crystal & symmetry & system & theory & remark & result & measured \\
\hline
tetragonal Hf$_{2}$CoIn & P4/mmm & no spin & GGA-PBEsol & - & volume 18.0 Å³/atom & - \\
orthorhombic Ti$_{2}$NbCu$_{3}$ & Amm2 & - & r²SCAN & doubtful: it includes the strain energy of another functional's geometry & ΔH$_{f}$ 0.11 eV per atom & - \\
orthorhombic Ba$_{2}$ZnS$_{3}$ & Pnma & - & HSE & - & theoretical minimum direct energy gap 2.942 eV; harmonic mean of the directional hole effective masses 0.748 mₑ & band gap = 3.18 eV (powder, optical absorption spectrum) \\
tetragonal RbAuF$_{4}$ & P4/mmm & - & SevenNet-0 (machine-learned potential) & - & ΔH$_{f}$ -1.57 eV per atom & - \\
FeGa2 & P4/mmm & - & WC & not the ground state; doubtful & theoretical E$_{g}$ 0.00 eV & - \\
MoRuFe2 & P4/mmm & - & GGA-PBEsol & not the ground state & orbital magnetic moment of the most magnetic element 0.028 μ_B & - \\
tetragonal Fr$_{2}$PtH$_{4}$ & I4/mmm & - & GGA-PBEsol & - & static dielectric constant 6.6 & - \\
orthorhombic Nb$_{2}$MnIr$_{3}$ & Cmmm & spins parallel & DFT-LDA & - & magnetic moment 0.09 μB/atom & - \\
tetragonal Zr$_{2}$RuNiBi$_{2}$ & I$\bar{4}$2d & - & r²SCAN & - & ΔH$_{f}$ -0.54 eV per atom & - \\
triclinic C$_{10}$H$_{6}$S$_{2}$ & P$\bar{1}$ & at 0.5 GPa & SCC-DFTB+LJ (tight binding) & doubtful & m$_{e}$* 6.02 mₑ & - \\
tetragonal TaWNb$_{2}$Si$_{4}$P$_{4}$ & I4mm & - & r²SCAN+SOC & - & volume 14.9 Å³/atom & - \\
tetragonal NaLi$_{2}$MoO$_{4}$ & P$\bar{4}$2$_{1}$m & - & r²SCAN-L & - & R(589 nm) 25.34 %; optical constant n at 589 nm 2.901; extinction coefficient at 589 nm 0.569; optical constant n at 193 nm 1.609; extinction coefficient at 193 nm 1.286 & - \\